Benchmark for Ba2Mn(HPO4)2(H2PO4)2 (P21/c)

### Volume
| source | value | notes |
|---|---|---|
| experiment | 11.32 Å³/atom | 173 K, diffraction |
| r2SCAN+U+rVV10 | 11.12 Å³/atom | calculated |
| r2SCAN+U | 11.35 Å³/atom | calculated |